DFT results

Q: What does rev-vdW-DF2 give for PbSi₂CGe₂ in #44 (remark: doubtful: it includes the strain energy of another functional's geometry)?
A: The ΔH_f is 0.43 eV/atom.

Q: What does HSE06 give for hexagonal chromium disilicide ((0001) biaxial strain, ε = -3%)?
A: The calculated bandgap energy is 1.46 eV.
Measurements on unstrained CrSi2 (P6222) find a band gap of 0.3 eV (approximate value).

Q: What does PET-OMat-S (machine-learned potential) give for ZnRuZr in #189?
A: The ΔH_f is -0.38 eV/atom.

Q: What does vdW-DF2 give for CuLiPd₆Pt₄ in #139?
A: The electronic density of states near the Fermi level (within about 0.4 eV) is 1.464 states/eV per atom and the energy relative to the composition-weighted average of Pt₂Pd₃Cu and Pt₂Pd₃Li in their P4/mmm forms is -8.728 meV per atom.

Q: What does SevenNet-l3i5 (machine-learned potential) give for scandium orthotantalate in #12 (remark: without LO-TO splitting)?
A: The highest Γ-point phonon frequency is 842 cm^-1.

Q: What does r2SCAN give for 3C-SiC in F-43m (+2.25% shear strain between [110] and [001])?
A: The total energy per atom referenced to zero strain is 4.262 meV per atom and the σ_shear is 5.874 GPa.

Q: What does vdW-DF2 give for LaSrPSe in #160?
A: The electron band mass is 0.44 m_0.

Task: estimate the HISS result for Cu3Au-type InPt₃.
Answer: lowest zone-center optical phonon frequency (negative if imaginary) 111.3 cm^-1

Q: What does PBEsol give for MgGa2Se2Te2 in C2?
A: The average volume per atom is 28.2 Å^3/atom.

Task: estimate the SevenNet-l3i5 (machine-learned potential) result for rutile-type iridium(IV) oxide.
Answer: average volume per atom 11.0 Å^3/atom
In experiments on it, the volume is 10.68 Å³/atom (diffraction).

Task: estimate the WC result for PtCoMoTa in #47.
Answer: calculated bandgap energy 0.00 eV

Q: What does PBEsol give for ordered Sr₀.₂₅Ca₀.₇₅S in #123 (remark: without LO-TO splitting)?
A: The highest Γ-point phonon frequency is 285 cm^-1.

Task: estimate the PET-OMat-S (machine-learned potential) result for NiYSb in #194 (remark: without LO-TO splitting).
Answer: highest Γ-point phonon frequency 228 cm^-1

Q: What does PBEsol give for Pd3Ge in Pm-3m (remark: without LO-TO splitting)?
A: The highest Γ-point phonon frequency is 229 cm^-1.

Q: What does vdW-DF-cx give for LiCaZnF6 in P312 (on the lattice of LiSrZnF6) (remark: doubtful: a missing or small moment may come from starting with too little spin, or none)?
A: The electronic density of states near the Fermi level (within about 0.2 eV) is 1.173 states/eV per atom.

Task: estimate the PBEsol result for AlIn₂P₂As in #156.
Answer: ΔH_f -0.29 eV/atom

Q: What does vdW-DF2 give for Ba2AlBiO6 in Fm-3m?
A: The average volume per atom is 14.7 Å^3/atom.

Q: What does GFN1-xTB (tight binding) give for rocksalt lead monoselenide (at 4 GPa)?
A: The average volume per atom is 25.0 Å^3/atom.
In the lab, PbSe (Fm-3m) at ambient pressure shows a volume of 28.67 Å³/atom (298 K, diffraction).

Task: estimate the r2SCAN+rVV10 result for NiSr₂I₆ in #12.
Answer: net magnetic moment μ 0.22 μ_B/atom

Q: What does GW (G0W0@PBEsol) give for ilmenite lithium metaniobate?
A: The calculated E_g (direct) is 5.957 eV.
As measured, LiNbO3 (R3c) has a smallest direct gap of 3.8 eV (single crystal, optical absorption).

Task: estimate the HSE06 result for SnHfO₄ in #141 (remark: without LO-TO splitting).
Answer: highest Γ-point phonon frequency 876 cm^-1

Task: estimate the MACE-MPA-0 (machine-learned potential) result for ilmenite FeTiO₃ in #148.
Answer: average volume per atom 11.1 Å^3/atom
In experiments on FeTiO3 (R-3), the volume is 10.53 Å³/atom (diffraction).

Q: What does HSE06+D3(BJ) give for LiSe8 in P-1?
A: The electronic density of states near the Fermi level (within about 0.2 eV) is 0.128 states/eV per atom.

Q: What does r2SCAN give for Pt3Pd3GeSi2 in P-62m?
A: The average volume per atom is 14.8 Å^3/atom.

Task: estimate the r2SCAN result for Y₂Se₂Te in #71.
Answer: ρ_calc 4.776 g/cm³, mean nearest-neighbour distance 2.892 Å, lattice parameter along the a axis 4.246 Å, cell parameter along the b axis 5.644 Å, length of lattice vector c 13.45 Å and average Y-site bond length (6 nearest neighbors) 2.924 Å

Task: estimate the HSEsol result for Co9Al2Ga in Immm (remark: doubtful: the cell isn't fully relaxed).
Answer: electronic density of states near the Fermi level (within about 0.4 eV) 0.274 states/eV per atom, spin polarization ratio near the Fermi energy -15.94 %, maximum atom-resolved spin moment 2.353 μB and energy relative to the composition-weighted average of Co₃Al and Co₃Ga in their Fm3̄m forms -10.59 meV per atom

Task: estimate the rMS-RPBEl result for Al₃AuAg₂Zr₃ in #189.
Answer: average volume per atom 18.7 Å^3/atom

Q: What does HSE06 give for Au₃RbSi in #160 (remark: without LO-TO splitting)?
A: The highest Γ-point phonon frequency is 301 cm^-1.

Task: estimate the PBEsol result for Na₂GeN₂ in #139 (biaxially strained by +1.5% in the (100) plane, cell otherwise fixed).
Answer: total energy per atom referenced to zero strain 2.737 meV per atom and average in-plane stress (σ_xx + σ_yy)/2 (tensile > 0) 1.735 GPa

Q: What does HSE06 give for MgZrIrAl in F-43m (on the lattice of MgZrIrIn)?
A: The calculated bandgap energy is 1.22 eV.

Q: What does PBEsol give for AuCsO₂ in #12 (remark: doubtful)?
A: The orientationally averaged electronic relative permittivity ε_r,∞ is 4.601 and the directionally averaged long-wavelength refractive index is 2.145.

Q: What does r2SCAN give for Cu3In in P63/mmc?
A: The ΔH_f is -0.01 eV/atom.